Computed values

Crystal, Symmetry, Case, Theory, Remark, Result, experiment
L10 FeNi, P4/mmm, -, DFT (r2SCAN), doubtful: it includes the strain energy of another functional's geometry, energy relative to the CuPt-type phase -109.2 meV/atom, -
YPtBi, #216, uniaxially strained by -1% along [111], PET-MAD-S 1.6+D3(BJ) (machine-learned potential), -, mean atomic volume 24.5 Å^3/atom, -
Sr2Ga3Al5, P2, -1.2% uniaxial strain along [001], DFT (PBEsol), -, longest Ga bond length in the first coordination shell 2.675 Å; mean lateral strain ε_lat 0.345 %, -
ordered CuIn0.5Al0.5O2, #12, -, SevenNet-0+D3(BJ) (machine-learned potential), -, Hill shear modulus 45.63 GPa; isotropic Young's modulus in the Voigt–Reuss–Hill (VRH) scheme 124.0 GPa; VRH Poisson's ratio 0.359; longitudinal sound velocity v_l (polycrystalline) 5.988 km/s; v_t (polycrystal) 2.812 km/s; Debye temperature from elastic constants 411.9 K, -
Na7GdIn4, #20, -, PBE+U, -, magnetization M 0.69 μ_B/atom, -
trigonal Te, P3121, "+3% biaxial strain in the (0001) plane, other dimensions held", PBEsol+D3, without LO-TO splitting, highest phonon wavenumber at q = 0 (without LO–TO splitting) 125 cm-1, unstrained Te (P3221): highest zone-centre phonon 141 cm⁻¹ (Raman at room temperature)
CaZnCl4, -, "free-standing 2D crystal, biaxial in-plane strain ε = +3%", DFT (PBE), -, average nearest-neighbour interatomic distance 2.566 Å; thickness t measured between outermost atomic centres 2.706 Å; minimum first-shell coordination distance d_min of Cl 2.482 Å; longest Cl bond length in the first coordination shell 2.788 Å, -
Sr4AgCuO8, C2/m, -, MACE-MPA-0 (machine-learned potential), -, formation energy -1.83 eV/atom, -
CaF2, Fm-3m, -, DFT (PBE), -, mean atomic volume 13.9 Å^3/atom, "volume 13.59 Å³/atom (298 K, diffraction)"
CuPF4, #65, pressure: 12 GPa, DFT (PBE), -, magnetization M 0.05 μ_B/atom, -
Bi3SbSe3Te3, -, free-standing 2D crystal, hybrid DFT (HSE06), -, ionization potential 5.70 eV, -
WTe2, -, "free-standing 2D crystal, uniaxially strained in-plane by +4%, normal to a shortest lattice vector", MACE-MPA-0 (machine-learned potential), -, energy difference ΔE with respect to the unstrained lattice 15.62 meV/atom; 2D uniaxial stress σ (positive in tension) 3.371 N/m, -
BaCdC2O6, #166, -, HSE06@PBE, -, calculated electronic band gap 4.77 eV, -
RuPdNi2Ge4, #6, "biaxial ε_∥ = +0.75%, (100) plane", DFT (LDA), -, density of states within about 0.2 eV of the Fermi energy 0.393 states/eV per atom, -
LiPd2Sb, Fm-3m, -, DFT (PBEsol), -, density of states within about 0.2 eV of the Fermi energy 0.404 states/eV per atom; average Fermi velocity 8.017 10⁵ m/s; Hill shear modulus 32.56 GPa; isotropic Young's modulus in the Voigt–Reuss–Hill (VRH) scheme 89.80 GPa; C11 139.5 GPa; C12 116.0 GPa, -
Hf3C2N, #12, "biaxial ε_∥ = +0.75%, (010) plane", DFT (r2SCAN), -, mean atomic volume 12.3 Å^3/atom, -
LaTe, #225, in the unit cell of LaSe, DFT (PBEsol), -, density of states within about 0.2 eV of the Fermi energy 0.548 states/eV per atom; average Fermi velocity 7.821 10⁵ m/s; C11 334.9 GPa; C12 24.72 GPa; C44 -1.15 GPa, -
Cd3S2Se, #5, -, PBE+D3(BJ), -, formation energy -0.57 eV/atom, -
Pt5PdGe2Si, #38, pressure: 3 GPa, DFT (PBEsol), -, density of states within about 0.2 eV of the Fermi energy 0.216 states/eV per atom, -
NbTiAlC, #187, -, DFT (PBEsol), -, formation energy -0.71 eV/atom, -
Na5Mn4FeO10, #166, -, DFT (r2SCAN), -, max. atomic spin moment m_s 4.130 Bohr magnetons, -
GeSb2Te4, -, free-standing 2D crystal, DFT (PBEsol), -, E_vac − E_CBM 4.14 eV, -
ordered PtNiGe0.5Si1.5, #6, "biaxial ε_∥ = -0.8%, (100) plane", DFT (PBE), -, mean atomic volume 14.1 Å^3/atom, -
BaFe2OS2, #59, -, SCAN, -, density of states within about 0.4 eV of the Fermi energy 0.327 states/eV per atom; spin polarisation near the Fermi level -97.40 %; max. atomic spin moment m_s 3.475 Bohr magnetons, "ordered moment 3.17 μB (for Fe, 1.8 K, neutron powder diffraction)"
Ca2TiMoO6, #225, -, DFT (PBE), -, density of states within about 0.2 eV of the Fermi energy 0.335 states/eV per atom, -
MgPbCSe, R3m, -, MACE-MPA-0 (machine-learned potential), -, lowest zone-centre optic mode frequency (negative when imaginary) 91.26 cm-1, -
tetragonal NaNbO3, #127, -, DFT (PBEsol), -, mean atomic volume 11.9 Å^3/atom, NaNbO3 (Pbcm): volume 11.92 Å³/atom (diffraction)
VSSe, P-6m2, -, DFT (PBE), -, density of states within about 0.2 eV of the Fermi energy 0.532 states/eV per atom; spin polarisation near the Fermi level -35.69 %; max. atomic spin moment m_s 1.011 Bohr magnetons, -
LiAg2, P2/m, -, SevenNet-l3i5 (machine-learned potential), -, K_0 57 GPa, -
Tl3GeF7, #127, -, PBE0@PBE, -, calculated electronic band gap 5.48 eV, -
rutile GeO2, P42/mnm, "-3% biaxial strain in the (001) plane, other dimensions held", DFT (PBE), -, average nearest-neighbour interatomic distance 1.876 Å; minimum first-shell coordination distance d_min of O 1.876 Å; longest O bond length in the first coordination shell 1.886 Å, -
cubic WO3, -, -, DFT (PBEsol), without LO-TO splitting, highest phonon wavenumber at q = 0 (without LO–TO splitting) 563 cm-1, -